DFT results

## MgRh3B (P63/mmc)
PET-OMAD-S (machine-learned potential) results
lowest zone-centre optic mode frequency (negative when imaginary): 95.90 cm-1

## MgCd2WN4 (I-42m)
PET-MAD-S 1.6 (machine-learned potential) results
atomic volume: 14.5 A^3/atom

## TlCdFCl2 (P21/m)
rVV10 results
lowest zone-centre optic mode frequency (negative when imaginary): 33.41 cm-1

## AuPS2 (Cm), +0.8% uniaxial strain along [001]
DD-RSH-CAM+SOC results
calculated minimum direct band gap: 1.135 eV

## rhombohedral Ni₃Se₂
MACE-MPA-0 (machine-learned potential) results
atomic volume: 15.2 A^3/atom
lab value: volume 15.21 Å³/atom (diffraction)

## half-Heusler HfRhAs (F-43m)
HLE17 results
conduction-band effective mass: 0.15 mₑ

## MgGe₃O₄ (I4mm)
rVV10 results
calculated band gap Eg: 1.86 eV

## MgScGe2 (P4/mmm)
r2SCAN meta-GGA results
ρ0 × λ (∥ c): 13.12 10⁻¹⁶ Ω m²

## BeCd₃S₄ (P-43m), (001) biaxial strain, ε = +1%
BLYP+D3(BJ) results
remark: without LO-TO splitting
top zone-centre optical mode: 478 cm-1

## spinel ZnGa₂O₄ (Fd-3m), +1.5% [110] uniaxial strain
HSE06 hybrid DFT results
remark: without LO-TO splitting
top zone-centre optical mode: 710 cm-1
lab value: unstrained ZnGa2O4 (Fd-3m): highest zone-centre phonon 706 cm⁻¹ (powder, Raman)

## TiHf₂S₂Se₄ (C2)
rVV10 results
atomic volume: 23.9 A^3/atom

## Ga₇PSb₆ (I-4m2)
PBEsol+D3 results
remark: doubtful: it includes the strain energy of another functional's geometry
E_f: -0.13 eV/atom

## ordered K₁.₅Na₀.₅Se (P-4m2)
r2SCAN meta-GGA results
conduction-band effective mass: 0.32 mₑ

## Ca4H6BrCl (C2/m)
r2SCAN meta-GGA results
crystal density: 2.687 g/cm³
average nearest-neighbor distance: 2.405 Å
a-axis length: 15.01 Å
unit cell dimension b: 3.864 Å
unit-cell edge length c: 6.708 Å
lattice angle β of the conventional cell: 116.5 degrees

## MoN2 (Fd-3m)
r2SCAN meta-GGA results
remark: without LO-TO splitting
top zone-centre optical mode: 1180 cm-1

## Na₂SCl₄IBr (I4)
SOGGA results
mean clamped-ion dielectric constant: 4.608
polarization-averaged long-wavelength refractive index: 2.147
birefringence (ne − no): 0.580